DFT results

crystal, symmetry, case, theory, remark, result, measured
Rb2TeO2F4, I4/m, -, r²SCAN, doubtful, harmonic average of the effective mass of holes over crystal directions 6.338 m_e, -
BiK2CsF6, R3, under 3 GPa, CAM-B3LYP, -, computed bandgap 9.23 eV, -
half-Heusler MgPdSb, F-43m, -, PET-OMat-S (machine-learned potential), -, mean atomic volume 21.4 Å^3/atom, -
NiRhW2, Pmm2, -, PBEsol, -, intrinsic resistivity at 300 K 13.3 uOhm cm, -
MgZnCdSeTe2, C2, -, rev-vdW-DF2, -, computed bandgap 1.01 eV, -
Al3MoZr4, I4/mmm, -, r²SCAN, -, e-ph resistivity at room temperature (I ∥ ab) 65.95 uOhm cm; phonon-limited electrical resistivity ρc at room temperature 92.77 uOhm cm; electron-phonon coupling parameter 0.534; 300 K electron mean free path 3.100 nm, -
TiScP2, I41/amd, -, PBEsol, -, min. optical phonon freq. at Γ (imag. as negative) 145.1 cm^-1; e-ph resistivity at room temperature (I ∥ ab) 28.22 uOhm cm; phonon-limited electrical resistivity ρc at room temperature 41.87 uOhm cm; electron-phonon coupling parameter 0.386; 300 K electron mean free path 4.984 nm, -
ordered MoS1.75Te0.25, R3m, -, PBEsol, -, "near-Fermi-level density of states (DOS, window half-width ≈ 0.4 eV) 0.582 states/eV per atom; Voigt–Reuss–Hill shear modulus 29.62 GPa; Young's modulus E in the Hill approximation 78.05 GPa; elastic constant C11 101.7 GPa; elastic constant C12 49.20 GPa; elastic constant C13 50.48 GPa", -
PtTa5, C2/m, -, HSE06, -, "near-Fermi-level density of states (DOS, window half-width ≈ 0.2 eV) 0.494 states/eV per atom; Voigt–Reuss–Hill shear modulus 87.26 GPa; Young's modulus E in the Hill approximation 232.3 GPa; Poisson's ratio from the Hill-averaged bulk and shear moduli 0.331; polycrystalline P-wave velocity 4.449 km/s; polycrystalline shear wave velocity 2.237 km/s", -
TaN2F4, P-1, -1.5% uniaxial deformation along [001], MVS, -, "near-Fermi-level density of states (DOS, window half-width ≈ 0.2 eV) 0.694 states/eV per atom", -
Cd2TlBO3BrCl, R3, -, r²SCAN, -, electron effective mass m* 0.76 m_e, -
ZrZn, P4/nmm, -, r²SCAN, doubtful, unscreened plasma frequency along c 3.150 eV, -
PtCoO2, R-3m, +3% biaxial strain in the (10-10) plane, OFR2, "doubtful: the average over energy may be far from the value at the Fermi level itself, and can even change the other way", "near-Fermi-level density of states (DOS, window half-width ≈ 0.2 eV) 0.263 states/eV per atom", -
Na5PS, P4/mmm, -, PET-OMat-S (machine-learned potential), -, ΔEf -0.62 eV atom⁻¹, -
GaMn3N, Pm-3m, -, PBEsol+DMFT, -, long-time d-shell moment in the paramagnet (maximum over sites) 3.000 Bohr magnetons; maximum short-time (τ = 0) d-shell moment 3.310 Bohr magnetons, -
PdNi5, Cmmm, -, PET-OMat-S (machine-learned potential), without LO-TO splitting, highest Γ-point phonon frequency 272 cm^-1, -
chalcopyrite AlAgS2, -, -, TM, -, ΔEf -0.73 eV atom⁻¹, -
Sn2STeSe2, Cm, -, r²SCAN+rVV10, doubtful, harmonic average of the effective mass of holes over crystal directions 0.582 m_e, -
Mg2SnNa2Te4, C2/m, -, PBEsol, -, electron effective mass m* 0.59 m_e, -
CsGaNH, P3m1, -, PBEsol, -, ΘD (elastic) 370.5 K, -
MoSTe, C2/m, -, HSE06, -, computed bandgap 0.00 eV, -
bridgmanite (MgSiO3), -, -, PBEsol, without LO-TO splitting, highest Γ-point phonon frequency 833 cm^-1, "MgSiO3 (R-3): highest zone-centre phonon = 802 cm⁻¹ (powder, 293 K, Raman spectroscopy)"
ordered In0.2Al0.8P, I-4, -, HSE06, -, computed bandgap 2.38 eV, -
Zn3Ba2, R-3m, -, LDA, -, ΔEf -0.07 eV atom⁻¹, -